Computed values

ScKSe2 (R3m) / PBEsol / atomic volume: 27.8 Å³ per atom
MgY2B6 (P6/mmm) / MS-B86bl / atomic volume: 11.5 Å³ per atom
Ag4Al (I4/m) / optPBE-vdW / atomic volume: 17.5 Å³ per atom
InAl2N3 (P3m1), -1.5% uniaxial strain along [0001] / r²SCAN / atomic volume: 12.0 Å³ per atom
Mg3BeN2O (P4/mmm) / PBEsol / atomic volume: 10.2 Å³ per atom
TiNb2Mo3 (Cmm2), +3.6% biaxial strain in the (100) plane / vdW-DF2 / atomic volume: 18.4 Å³ per atom
KYS2 (P-3m1) / BEEF-vdW / atomic volume: 26.9 Å³ per atom [expt.: KYS2 (R-3m): volume = 25.54 Å³/atom (293 K, diffraction)]
FeZn (Pm-3m) / SCAN / atomic volume: 12.6 Å³ per atom
La2PdSn (P4/mmm) / PBEsol / atomic volume: 25.9 Å³ per atom
CsRbCaBrI3 (Imm2) / PBEsol / atomic volume: 45.1 Å³ per atom
L10 CdPt / LDA / atomic volume: 16.1 Å³ per atom
La2SeF2Cl2 (R-3m), -1.2% uniaxial strain along [1-100] / r2SCAN+D3(BJ) / atomic volume: 22.5 Å³ per atom
LiNbIrTl (F-43m) / r²SCAN / atomic volume: 16.2 Å³ per atom
V2Mn3Al (Cmmm) / r²SCAN (remark: doubtful) / atomic volume: 13.7 Å³ per atom
Mg2SeTe (R3m), -3.6% biaxial strain in the (0001) plane / PBEsol / atomic volume: 28.3 Å³ per atom
magnesium peroxide (Cmcm) / r2SCAN0 / atomic volume: 10.0 Å³ per atom
tungsten tetraboride (P6_3/mmc) / PBEsol / atomic volume: 8.2 Å³ per atom
Pt2IrCu3 (P4/mmm) / MACE-MPA-0 (machine-learned potential) / atomic volume: 13.6 Å³ per atom
diamond-cubic germanium (Fd-3m), at 2 GPa / PET-OMAD-S (machine-learned potential) / atomic volume: 22.1 Å³ per atom [expt.: Ge (Fd-3m) at ambient pressure: volume = 22.63 Å³/atom (diffraction)]
FrPtF6 (R-3m) / r2SCAN-L / atomic volume: 18.3 Å³ per atom
Mn3PtC (P-4m2) / r²SCAN / atomic volume: 12.5 Å³ per atom
Li3YP2 (P-3m1) / WC / atomic volume: 15.8 Å³ per atom
Li3AgGe2O6 (P2_1) / PBEsol / atomic volume: 11.9 Å³ per atom
RbBrF2 (P6_3/mmc), +1% biaxial strain in the (0001) plane / HSE06 / atomic volume: 28.2 Å³ per atom